Computed values

compound, space group, method, remark, result, lab value
Tl2PdF3I, Amm2, SevenNet-l3i5 (machine-learned potential), -, shear modulus (VRH average) 5.44 GPa; Hill-averaged Young's modulus 14.60 GPa; Voigt-Reuss-Hill Poisson ratio ν_VRH 0.343; polycrystalline P-wave velocity 1.799 km/s; transverse acoustic velocity vT in polycrystalline form 0.879 km/s; Debye temperature from elastic wave velocities 102.5 K, -
InFeRh4Al2, #123, MACE-MPA-0 (machine-learned potential), not the ground state, shear modulus (VRH average) 75.26 GPa; Hill-averaged Young's modulus 199.6 GPa; elastic modulus C11 304.5 GPa; elastic modulus C12 110.2 GPa; elastic modulus C13 161.7 GPa; elastic modulus C33 246.8 GPa, -
Hg5STe4, #44, PET-OMat-S+D3(BJ) (machine-learned potential), -, shear modulus (VRH average) 12.39 GPa; Hill-averaged Young's modulus 33.70 GPa; Voigt-Reuss-Hill Poisson ratio ν_VRH 0.360; polycrystalline P-wave velocity 2.706 km/s; transverse acoustic velocity vT in polycrystalline form 1.264 km/s; Debye temperature from elastic wave velocities 131.9 K, -
TiMoNi2Al4, #25, PET-OMat-S (machine-learned potential), -, shear modulus (VRH average) 44.91 GPa; Hill-averaged Young's modulus 121.9 GPa; Voigt-Reuss-Hill Poisson ratio ν_VRH 0.357; polycrystalline P-wave velocity 6.091 km/s; transverse acoustic velocity vT in polycrystalline form 2.872 km/s; Debye temperature from elastic wave velocities 398.6 K, -
Cu2SrSnSe4, #121, PET-MAD-S 1.6 (machine-learned potential), -, shear modulus (VRH average) 5.75 GPa; Hill-averaged Young's modulus 16.32 GPa; elastic modulus C11 71.43 GPa; elastic modulus C12 63.97 GPa; elastic modulus C13 41.58 GPa; elastic modulus C33 28.55 GPa, -
MgCd2Zn2O5, #8, PET-OMat-S (machine-learned potential), -, shear modulus (VRH average) 31.93 GPa; Hill-averaged Young's modulus 87.20 GPa; Voigt-Reuss-Hill Poisson ratio ν_VRH 0.366; polycrystalline P-wave velocity 5.263 km/s; transverse acoustic velocity vT in polycrystalline form 2.422 km/s; Debye temperature from elastic wave velocities 336.9 K, -
Ga4SnSb2Se, #121, MACE-MPA-0 (machine-learned potential), -, shear modulus (VRH average) 20.08 GPa; Hill-averaged Young's modulus 52.49 GPa; elastic modulus C11 63.11 GPa; elastic modulus C12 37.72 GPa; elastic modulus C13 35.91 GPa; elastic modulus C33 62.34 GPa, -
HgZnSeTe, #115, Stillinger-Weber (force field), -, shear modulus (VRH average) 17.49 GPa; Hill-averaged Young's modulus 47.07 GPa; elastic modulus C11 74.33 GPa; elastic modulus C12 35.06 GPa; elastic modulus C13 41.84 GPa; elastic modulus C33 71.10 GPa, -
SrMoF6, #148, CHGNet 0.3.0 (machine-learned potential), -, shear modulus (VRH average) 8.63 GPa; Hill-averaged Young's modulus 22.02 GPa; elastic modulus C11 28.56 GPa; elastic modulus C12 2.60 GPa; elastic modulus C13 16.78 GPa; elastic modulus C33 25.76 GPa, -
Sn4S6SeTe, #160, PET-OMat-S (machine-learned potential), -, shear modulus (VRH average) 23.07 GPa; Hill-averaged Young's modulus 56.86 GPa; elastic modulus C11 67.36 GPa; elastic modulus C12 17.29 GPa; elastic modulus C13 17.47 GPa; elastic modulus C33 80.29 GPa, -
GaB2NAs2, #156, PBEsol, -, shear modulus (VRH average) 110.4 GPa; Hill-averaged Young's modulus 263.0 GPa; elastic modulus C11 312.5 GPa; elastic modulus C12 62.29 GPa; elastic modulus C13 46.77 GPa; elastic modulus C33 343.6 GPa, -
CsY2H7, #65, SevenNet-l3i5 (machine-learned potential), -, shear modulus (VRH average) 10.86 GPa; Hill-averaged Young's modulus 29.21 GPa; Voigt-Reuss-Hill Poisson ratio ν_VRH 0.345; polycrystalline P-wave velocity 3.812 km/s; transverse acoustic velocity vT in polycrystalline form 1.856 km/s; Debye temperature from elastic wave velocities 242.7 K, -
LiRuBi2O6, R3, SevenNet-l3i5 (machine-learned potential), not the ground state, shear modulus (VRH average) 30.45 GPa; Hill-averaged Young's modulus 75.69 GPa; elastic modulus C11 122.3 GPa; elastic modulus C12 58.69 GPa; elastic modulus C13 15.26 GPa; elastic modulus C33 62.30 GPa, -
Ag6Cu, #148, PET-MAD-S 1.6 (machine-learned potential), -, shear modulus (VRH average) 32.26 GPa; Hill-averaged Young's modulus 86.73 GPa; elastic modulus C11 150.3 GPa; elastic modulus C12 72.44 GPa; elastic modulus C13 58.51 GPa; elastic modulus C33 156.0 GPa, -
Ir7Pb, Fm-3m, PBEsol, -, shear modulus (VRH average) 173.6 GPa; Hill-averaged Young's modulus 442.0 GPa; elastic modulus C11 500.0 GPa; elastic modulus C12 236.3 GPa; elastic modulus C44 208.8 GPa; Voigt-Reuss-Hill Poisson ratio ν_VRH 0.273, -
Mg3ZnO4, #65, HSE06, -, shear modulus (VRH average) 113.5 GPa; Hill-averaged Young's modulus 279.2 GPa; Voigt-Reuss-Hill Poisson ratio ν_VRH 0.230; polycrystalline P-wave velocity 8.509 km/s; transverse acoustic velocity vT in polycrystalline form 5.040 km/s; Debye temperature from elastic wave velocities 787.6 K, -
cubic perovskite potassium tantalum oxide, -, r2SCAN, -, shear modulus (VRH average) 135.0 GPa; Hill-averaged Young's modulus 333.6 GPa; elastic modulus C11 462.9 GPa; elastic modulus C12 84.13 GPa; elastic modulus C44 107.3 GPa, "shear modulus = 124 GPa, Young's modulus = 316 GPa, C11 = 434.4 GPa (cubic perovskite, single crystal, Brillouin scattering), C12 = 102.7 GPa (cubic perovskite, single crystal, Brillouin scattering), C44 = 99 GPa (cubic perovskite, single crystal, Brillouin scattering)"
stannic oxide, #227, PBEsol, -, shear modulus (VRH average) 54.43 GPa; Hill-averaged Young's modulus 135.6 GPa; elastic modulus C11 137.6 GPa; elastic modulus C12 64.28 GPa; elastic modulus C44 70.95 GPa, "SnO2 (P42/mnm): shear modulus = 98 GPa (polycrystal, ultrasonic), Young's modulus = 262 GPa (single crystal, Voigt-Reuss-Hill average of ultrasonic elastic constants)"
Fe8Cd, #139, PET-OMat-S (machine-learned potential), -, shear modulus (VRH average) 57.54 GPa; Hill-averaged Young's modulus 149.8 GPa; elastic modulus C11 165.8 GPa; elastic modulus C12 113.0 GPa; elastic modulus C13 101.4 GPa; elastic modulus C33 172.8 GPa, -
ZrNi5Ag2, #139, EAM (force field), -, shear modulus (VRH average) 37.55 GPa; Hill-averaged Young's modulus 101.3 GPa; elastic modulus C11 134.9 GPa; elastic modulus C12 100.1 GPa; elastic modulus C13 98.03 GPa; elastic modulus C33 146.8 GPa, -
Hf2Pt3Si4, #164, PET-OMat-S (machine-learned potential), -, shear modulus (VRH average) 26.86 GPa; Hill-averaged Young's modulus 75.50 GPa; elastic modulus C11 168.6 GPa; elastic modulus C12 100.7 GPa; elastic modulus C13 120.7 GPa; elastic modulus C33 187.2 GPa, -
TeSe, #225, PET-OMAD-S (machine-learned potential), -, shear modulus (VRH average) 17.30 GPa; Hill-averaged Young's modulus 47.19 GPa; ΔE (vs. P1 phase) 29.21 meV atom⁻¹; Voigt-Reuss-Hill Poisson ratio ν_VRH 0.364, -
ZrSc2Pt3In3, #38, PET-OMAD-S (machine-learned potential), -, shear modulus (VRH average) 49.24 GPa; Hill-averaged Young's modulus 130.7 GPa; Voigt-Reuss-Hill Poisson ratio ν_VRH 0.327; polycrystalline P-wave velocity 4.210 km/s; transverse acoustic velocity vT in polycrystalline form 2.137 km/s; Debye temperature from elastic wave velocities 267.2 K, -
ScIn3C3, #194, PET-OMat-S (machine-learned potential), -, shear modulus (VRH average) 62.05 GPa; Hill-averaged Young's modulus 155.9 GPa; elastic modulus C11 225.4 GPa; elastic modulus C12 98.92 GPa; elastic modulus C13 47.01 GPa; elastic modulus C33 155.2 GPa, -
Au6BBi2, #225, PBEsol, -, shear modulus (VRH average) 8.94 GPa; Hill-averaged Young's modulus 26.22 GPa; elastic modulus C11 156.3 GPa; elastic modulus C12 116.9 GPa; elastic modulus C44 4.93 GPa; Voigt-Reuss-Hill Poisson ratio ν_VRH 0.466, -
SnPt2S3Se3, #156, PET-MAD-S 1.6+D3(BJ) (machine-learned potential), -, shear modulus (VRH average) 30.48 GPa; Hill-averaged Young's modulus 76.06 GPa; elastic modulus C11 155.0 GPa; elastic modulus C12 49.14 GPa; elastic modulus C13 22.47 GPa; elastic modulus C33 45.01 GPa, -
SrSbO3, #12, r2SCAN, doubtful: two programs disagree under PBEsol, shear modulus (VRH average) 49.07 GPa; Hill-averaged Young's modulus 132.0 GPa; Voigt-Reuss-Hill Poisson ratio ν_VRH 0.345; polycrystalline P-wave velocity 5.893 km/s; transverse acoustic velocity vT in polycrystalline form 2.868 km/s; Debye temperature from elastic wave velocities 395.0 K, -
AlTi4W5, #123, HSE06, doubtful, shear modulus (VRH average) 54.82 GPa; Hill-averaged Young's modulus 150.2 GPa; elastic modulus C11 239.6 GPa; elastic modulus C13 179.2 GPa; elastic modulus C33 320.1 GPa; Voigt-Reuss-Hill Poisson ratio ν_VRH 0.370, -
Y4AgZn, #123, MACE-MPA-0 (machine-learned potential), -, shear modulus (VRH average) 24.83 GPa; Hill-averaged Young's modulus 63.77 GPa; elastic modulus C11 80.62 GPa; elastic modulus C12 30.10 GPa; elastic modulus C13 38.47 GPa; elastic modulus C33 68.18 GPa, -
magnesium hexafluorostannate, #149, PBEsol, -, shear modulus (VRH average) 33.09 GPa; Hill-averaged Young's modulus 80.89 GPa; elastic modulus C11 72.88 GPa; elastic modulus C12 25.90 GPa; elastic modulus C13 35.51 GPa, -
Cr6AgSe8, R-3, SevenNet-l3i5 (machine-learned potential), -, shear modulus (VRH average) 19.26 GPa; Hill-averaged Young's modulus 52.00 GPa; elastic modulus C11 71.27 GPa; elastic modulus C12 36.08 GPa; elastic modulus C13 45.14 GPa; elastic modulus C33 167.8 GPa, -
Ti5Cu3Co2, #156, PET-OMat-S (machine-learned potential), -, shear modulus (VRH average) 19.11 GPa; Hill-averaged Young's modulus 54.13 GPa; elastic modulus C11 112.6 GPa; elastic modulus C12 91.66 GPa; elastic modulus C13 101.2 GPa; elastic modulus C33 202.3 GPa, -